{"compound": "rhombohedral Ba3Rh7Zn2", "space_group": "R-3m, #166", "method": "r²SCAN", "hull distance [meV/atom]": 23}
{"compound": "LaCo4Ga8", "space_group": "I4/mmm", "method": "r²SCAN", "Curie transition temperature [K]": 337, "T_ord (mean field) [K]": 655, "spin wave (SW) bandwidth WSW [meV]": 688, "magnon stiffness constant D [meV Å²]": 510, "exchange stiffness constant Aex [pJ/m]": 5.9}
{"compound": "triclinic RbNa2CrF8", "space_group": "P-1, #2", "method": "r²SCAN+U shifted to the HSE06 gap", "direct optical absorption onset E_onset at 1 μm⁻¹ [eV]": 3.35, "theoretical energy difference ΔE (absorption onset minus band gap) [eV]": 0.11, "direct optical absorption onset E_onset at 10 μm⁻¹ [eV]": 4.83, "direct contribution to the absorption coefficient at 589 nm [per μm]": 0.00, "ideal PCE at 0.5 μm absorber thickness (direct transitions only) [%]": 0.8}
{"compound": "K2Cr2UTe6", "space_group": "C2/m", "method": "r²SCAN+rVV10", "mean K Bader volume [Å^3]": 23.2, "mean Cr Bader volume [Å^3]": 12.7, "mean U Bader volume [Å^3]": 22.5, "mean Te Bader volume [Å^3]": 43.9}
{"compound": "hexagonal BaIr", "space_group": "P6_3/mmc, #194", "method": "r²SCAN", "luminous transmittance T_lum for a 10 nm thin film [%]": 40}
{"compound": "CuMgRhO4", "space_group": "Imma", "method": "r²SCAN", "Curie transition temperature [K]": 72}
{"compound": "tetragonal MgAuZn", "space_group": "I4mm, #107", "system": "Mössbauer signal from 197Au nuclei", "method": "r²SCAN", "QS(Au) [mm/s]": -1.66, "Vzz(Au) [×10²¹ V/m²]": -15.7, "asymmetry parameter of the electric field gradient at Au": 0.00}
{"compound": "21R-silicon carbide", "system": "holes", "method": "HSE06 + SOC", "thermopower at 900 K for a doping level of 1e+18 cm⁻³ [uV/K]": 743, "thermopower at 900 K for a doping level of 1e+19 cm⁻³ [uV/K]": 545, "thermopower at 900 K for a doping level of 1e+20 cm⁻³ [uV/K]": 348}
{"compound": "BiPO4(0001) deposited on Sb2TeSe2(0001)", "method": "r²SCAN+rVV10", "interfacial dipole [eV]": 0.58}
{"compound": "cubic Hf3GeO8", "space_group": "P-43m, #215", "system": "aluminum substitutional on hafnium (AlHf), optimal growth conditions for forming the defect", "method": "r²SCAN with HSE06 band edges", "formation energy at the VBM for charge state 0 [eV]": 2.63, "formation energy at the VBM for charge state -1 [eV]": 3.95}
{"compound": "AlNO glass (atomic ratio Al:N:O = 42.9:14.3:42.9)", "system": "nitrogen-on-oxygen antisite defect (NO), averaged over sites", "method": "HSE", "remark": "this method missed its lab check in oxides; a learned potential made the glass", "vertical CTL (0 → -1) vs. VBM [eV]": 3.11, "Ec − E_vert(0→-1) [eV]": 1.46, "vertical CTL (-1 → 0) vs. VBM [eV]": 0.40, "Ec − E_vert(-1→0) [eV]": 4.10}
{"compound": "hexagonal Sc3OsAl3Si2", "space_group": "P-62m, #189", "method": "r²SCAN", "absolute value of eQV_zz/h at the osmium nucleus [MHz]": 22.3, "maximum osmium nuclear quadrupole resonance (NQR) frequency [MHz]": 11.2}
{"compound": "cubic Zn4P6N12S", "space_group": "I-43m, #217", "system": "temperature: 600 K", "method": "r²SCAN", "50% thermal conductivity accumulation frequency at 100 nm grain size [cm-1]": 87, "90% thermal conductivity accumulation frequency at 100 nm grain size [cm-1]": 476}
{"compound": "Ag3Cu3P2S8", "space_group": "P1", "observed": "Ag1.5Cu1.5PS4 (alloy, Pmn21): band gap 2.37 eV (diffuse reflectance)", "method": "GW (G0W0@r²SCAN)", "theoretical electronic band gap [eV]": 2.35}
{"compound": "a-Ti0.9Mg0.1O1.9/4H-SiC interface", "method": "r²SCAN with hybrid band edges", "remark": "a learned potential made the glass; this method failed a lab check: barrier for electrons", "conduction-edge offset (Ti0.9Mg0.1O1.9 relative to 4H-SiC) [eV]": -0.378}
{"compound": "monoclinic Ge3TeSe2", "space_group": "P2_1/m, #11", "system": "electron carriers", "method": "HSE06 + SOC", "highest power factor normalised by the relaxation time at room temperature [×10¹⁰ W/(m K² s)]": 17, "highest power factor normalised by the relaxation time at 600 K [×10¹⁰ W/(m K² s)]": 46, "highest power factor normalised by the relaxation time at 900 K [×10¹⁰ W/(m K² s)]": 74}